CdSiSeTe<sub>2</sub> (R3m), 2D sheet, 1 layer / rev-vdW-DF2 / cleavage energy E<sub>cl</sub> 0.33 J m-2
YCBr (C2/m), 2D sheet, 2 layers / PBE+D3(BJ) / DOS within ~0.2 eV of E<sub>F</sub> 0.267 states/eV per atom
D03 triiron silicide / DFT-LDA / cell length a 5.470 Å [observed: a = 5.655 Å (BiF3 type (D03))]
Al4Sb2AsBi (I-42m) / PET-OMAD-S (machine-learned potential) / enthalpy of formation -0.12 eV atom⁻¹
B2 TiZn (Pm-3m), (110) surface, 11.0 Å film / MACE-MPA-0 (machine-learned potential) / γ<sub>surf</sub> 1.72 J m-2
Mg2PCl (P3m1), neutral Cl vacancy, 36-atom cell, from the pure elements / MACE-MPA-0 (machine-learned potential) / E<sub>form</sub> 3.84 eV
NiZn, (110) film, about 8 Å thick, with Mn for the outermost Zn / DFT (PBE) / magnetic moment per atom 1.15 μB per atom
MoPAs (Cmc2<sub>1</sub>), (110) surface plane, 12.4 Å film / PET-OMat-S (machine-learned potential) / γ<sub>surf</sub> 1.51 J m-2
CsLaZnTe<sub>3</sub> (Cmcm), neutral lanthanum-site vacancy, 36-atom cell / r2SCAN meta-GGA (remark: doubtful: the moment doesn't fit the electron count, so bands are partly filled on this k-mesh) / net spin magnetic moment per cell 2 Bohr magnetons / max. atomic spin moment m<sub>s</sub> 0.235 Bohr magnetons
titanium dioxide (P6<sub>2</sub>22), erbium replacing titanium, 1 in 9 / DFT (PBEsol) / cell length a 5.766 Å / unit-cell parameter c 6.341 Å / average bond length at the dopant site (4 nearest neighbors) 2.044 Å / per-atom volume change ΔV/V<sub>0</sub> 3.975 %
GeSi2 (Cm), neutral Si vacancy (site 8 of 8), 36-atom cell / DFT-LDA (remark: doubtful) / net spin magnetic moment per cell 0.227 Bohr magnetons / max. atomic spin moment m<sub>s</sub> 0.036 Bohr magnetons
wurtzite magnesium telluride (P6<sub>3</sub>mc), (11-20) surface plane, 13.8 Å film / r2SCAN+D4 / computed lowest direct bandgap 3.281 eV [observed: bulk MgTe (β, wurtzite, P63mc): band gap = 3.49 eV (direct)]
silica (Pna2<sub>1</sub>), neutral oxygen-site vacancy (site 1 of 2), 24-atom cell / HSEsol / computed largest gap near E<sub>F</sub> 6.860 eV / computed HOMO-LUMO gap 6.860 eV [observed: undoped SiO2 (amorphous, fused silica): band gap = 9.0 eV (298 K)]
Ti2CO2 (I-4m2), sheet, 2 layers / GLLB-SC / conduction-band effective mass 0.50 m0
Si2CGe (P63mc), neutral Si vacancy (3-fold site), 32-atom cell / GFN1-xTB (tight binding) / DOS within ~0.4 eV of E<sub>F</sub> 0.189 states/eV per atom
cubic magnesium stannide, neutral magnesium self-interstitial, 24-atom cell, Sn-rich / SCAN (remark: doubtful) / E<sub>form</sub> 1.05 eV
Ga<sub>3</sub>P<sub>2</sub>Sb (P3m1), zinc replacing gallium (next to 4 P), 16.7% Zn / MS2 / DOS within ~0.4 eV of E<sub>F</sub> 0.160 states/eV per atom
Ga2O3 (R-3), (11-20) surface, 7.6 Å film / PBE+D3 / E<sub>vac</sub> − E<sub>VBM</sub> 7.73 eV
Ta<sub>2</sub>VS<sub>6</sub>, 2D sheet / r2SCAN meta-GGA / magnetic moment per atom 0.33 μB per atom
Cd4ZnS3Se2 (Imm2), (100) surface, 4.1 Å film / HSE06+D3(BJ) / computed lowest direct bandgap 3.126 eV
CsRb<sub>3</sub>Au<sub>4</sub> (Im-3m) / PET-MAD-S 1.6 (machine-learned potential) / atomic volume 35.0 Å^3/atom
rock-salt LaSb (Fm-3m), (110) surface, 9.1 Å film / DFT (PBE) (remark: doubtful: it includes the strain energy of another functional's geometry) / γ<sub>surf</sub> 0.91 J m-2
Ba<sub>2</sub>TiNbS<sub>6</sub> (P-3m1) / DFT (PBEsol) / atomic volume 22.3 Å^3/atom
BiSb<sub>3</sub>Te<sub>6</sub> (Cm), 2D sheet, 1 layer / HSE06 hybrid DFT / computed band gap 1.12 eV [observed: bulk BiSb3Te6 (alloy, R-3m): band gap = 0.17 eV (FTIR absorption edge)]
c-boron arsenide / PBE+D3(BJ) / computed largest gap near E<sub>F</sub> 1.209 eV / computed HOMO-LUMO gap 1.209 eV [observed: band gap = 1.8 eV (approximate value)]
silver fluoride (I4/mmm) / DFT-LDA / DOS within ~0.4 eV of E<sub>F</sub> 0.198 states/eV per atom
alpha-lithium nitride, under +1% of biaxial strain in the (0001) plane / HSE06 hybrid DFT / computed largest gap near E<sub>F</sub> 1.932 eV / computed HOMO-LUMO gap 1.932 eV [observed: unstrained Li3N (P6/mmm): band gap = 2.2 eV (300 K)]
HfZrN2 (P-3m1), neutral Hf vacancy (site 1 of 2), 36-atom cell, from the pure elements / MACE-MPA-0 (machine-learned potential) / E<sub>form</sub> 2.31 eV
Hf<sub>3</sub>TiO<sub>8</sub> (P-43m) / DFT (PBE) / atomic volume 10.9 Å^3/atom
BaZnAsF (P4/nmm), neutral zinc-site vacancy, 32-atom cell / DFT (PBEsol) (remark: doubtful: the moment doesn't fit the electron count, so bands are partly filled on this k-mesh) / net spin magnetic moment per cell 0.667 Bohr magnetons / max. atomic spin moment m<sub>s</sub> 0.068 Bohr magnetons
TiTaGeSi3 (C2) / MACE-MPA-0 (machine-learned potential) / lowest optical-branch frequency at the BZ center (negative for an imaginary mode) 128.4 cm⁻¹
Mg2Zn (C2/m), (001) surface, 21.3 Å film / DFT-LDA / computed band gap 0.00 eV